Task: estimate the r2SCAN result for ordered Zr0.5Ti0.5O2 in P2/c.
Answer: average volume per atom 12.9 Å^3/atom

Q: What does PET-OMAD-S (machine-learned potential) give for Ge4SiC3 in P3m1?
A: The average volume per atom is 14.3 Å^3/atom.

Task: estimate the MACE-MPA-0 (machine-learned potential) result for FeNiAsBr in P3m1.
Answer: average volume per atom 18.8 Å^3/atom

Task: estimate the optB86b-vdW result for HfN in P63/mmc.
Answer: average volume per atom 11.5 Å^3/atom
When HfN (Fm-3m) is measured, the volume is 11.53 Å³/atom (diffraction).